Calculated properties

Crystal	Symmetry	System	Method	Volume per atom [Å3/atom]	measured
ScOsSi	Pnma	no spin	r²SCAN	16	-
CaSO3	R-3	-	r²SCAN	15	-
arsenopyrite-type RhP2	-	-	r²SCAN	15	-
Sc3PbB	Pm-3m	-	r2SCAN+rVV10	20	volume 19.75 Å³/atom (diffraction)
CdBe2Te3	Cmc21	-	HSE	26	-
ThTa2O7	C2/m	-	r2SCAN+rVV10	12	-
BaMn2As2	I4/mmm	-	r²SCAN	23	-
Ca4MnTe5	I-4	-	r2SCAN+rVV10	41	-